compound; symmetry; case; functional; remark; phonon contribution to the basal-plane electrical resistivity at 300 K [micro-ohm cm]; phonon resistivity ρph parallel to c at T = 300 K [micro-ohm cm]; λe-ph; electron mean free path (EMFP) at 300 K [nm]; experiment
Ta2WAl3; R-3m; -; DFT (r2SCAN); -; 71.61; 70.98; 1.034; 2.264; -
Sr-Na-La-Ir compound Sr2NaLaIr; P4/mmm; at the lattice parameters of Sr2CaLaIr; DFT (PBEsol); -; 34.72; 38.91; 0.221; 8.223; -
TiNi2Al3; P4/mmm; -; DFT (PBEsol); -; 13.80; 18.39; 0.255; 9.654; -
molybdenum germanide (Mo2Ge); I4/mmm; -; DFT (r2SCAN); -; 42.60; 43.04; 1.152; 2.379; -
TaW2Mo2C5; P3m1; -; DFT (r2SCAN); -; 17.98; 73.97; 0.305; 9.911; -
zirconium aluminum phosphide (Zr6Al2P); P-62m; -; DFT (r2SCAN); -; 122.6; 28.95; 0.578; 3.583; -
Sc2GeTe; R-3m; -; DFT (r2SCAN); doubtful; 25.22; 26.69; 0.101; 23.69; -
CsCl-type RuAl; -; uniaxial strain ∥ [001]: -2.4%; DFT (PBEsol); -; 6.531; 6.292; 0.358; 9.137; unstrained RuAl (Pm-3m): resistivity 14.3 μΩ cm (polycrystal, 300 K, van der Pauw)
palladium nickel germanide (PdNiGe); P4/nmm; -; DFT (r2SCAN); -; 11.39; 12.21; 0.122; 25.23; -
delafossite PdCoO2; -; at p = 5 GPa; DFT (PBEsol); -; 2.558; 522.3; 0.049; 55.42; "PdCoO2 (delafossite, R-3m) at ambient pressure: resistivity 2100 μΩ cm (along c, 298 K); PdCoO2 (R-3m) at ambient pressure: resistivity 3.65 μΩ cm (in the basal plane, 300 K, four top contacts)"
TiZn3; P63/mmc; -; DFT (r2SCAN); -; 28.70; 28.80; 0.430; 6.900; -
yttrium zirconium nitride (YZr2N3); I4/mmm; -; DFT (r2SCAN); -; 21.29; 27.41; 0.710; 5.165; -